{"compound": "AlSb", "space_group": "F-43m", "experiment": "shear modulus = 31.9 GPa, Young's modulus = 79.4 GPa (zincblende, isotropic polycrystal average), C11 = 87.69 GPa (zinc blende, 300 K), C12 = 43.4 GPa (single crystal, 300 K), C44 = 41.55 GPa (sphalerite, 300 K, ultrasonic wave propagation)", "method": "DFT (LDA)", "shear modulus (Hill average) [GPa]": 30.52, "Young's modulus (Hill average) [GPa]": 77.52, "elastic constant C11 [GPa]": 84.26, "elastic constant C12 [GPa]": 42.12, "elastic constant C44 [GPa]": 39.13}